Simulation summary

Compound & Symmetry & Case & Theory & Result & experimental value \\
\hline
Be$_{2}$MgS$_{3}$ & Cmc2$_{1}$ & P$_{S}$ & the study of a defect (r2SCAN+rVV10, against HSE06's band edges) & defect formation energy E$_{f}$ (E$_{F}$ at midgap, most favorable chemical potentials) 0.79 eV & - \\
Sc$_{4}$C$_{2}$SBr & R$\bar{3}$m & - & DFT (r2SCAN) & net magnetic moment μ 0.0 μ_B/atom & - \\
GeSi17C18 & Cm & - & HSE06+D3 & calculated band gap in the presence of spin-orbit coupling 3.20 eV; density 3.49 g/cc; decomposition energy ΔE$_{d}$ (compound minus competing phases) 20 meV per atom & - \\
In$_{2}$GaO$_{5}$H & Pmn2$_{1}$ & - & a learned potential, on slabs that it relaxed and DFT didn't & Wulff-averaged surface energy from slabs optimized by a machine learning interatomic potential without DFT relaxation 1.01 J/m2; area fraction of the dominant facet family in the Wulff shape (MLIP-relaxed slabs, no DFT relaxation) 51 %; flatness of the Wulff construction from slabs optimized with a machine-learned interatomic potential and not with DFT 2.13; elongation of the Wulff polyhedron based on surface slabs relaxed by a machine-learned force field instead of DFT 1.08; equilibrium morphology sphericity (slabs optimised by ML potential, not by DFT) 0.81 & - \\
GeSe & P213 & - & r2SCAN+rVV10 & decomposition energy ΔE$_{d}$ (compound minus competing phases) 64 meV per atom & - \\
VIrO$_{4}$ & Cmcm & - & r2SCAN+U & density 6.88 g/cc; decomposition energy ΔE$_{d}$ (compound minus competing phases) 68 meV per atom & - \\
AlHg$_{2}$AgTe$_{4}$(001) surface & I$\bar{4}$2m & - & DFT (r2SCAN) & ionization potential 5.3 eV & - \\
GaMn$_{3}$C & Cmcm & - & DFT (r2SCAN) & largest local moment 2.96 Bohr magnetons; J$_{s}$ 1.66 T; spin polarization ratio at the Fermi energy (absolute value) 41 %; energy gain of the FM state over the most stable alternative spin configuration 39 meV per magnetic atom & GaMn3C (cubic perovskite, Pm-3m): saturation moment per atom = 0.852 μB (ferromagnetic cubic phase); GaMn3C (Pm-3m): ordered moment = 1.8 μB (for Mn, in the antiferromagnetic state, by neutron diffraction) \\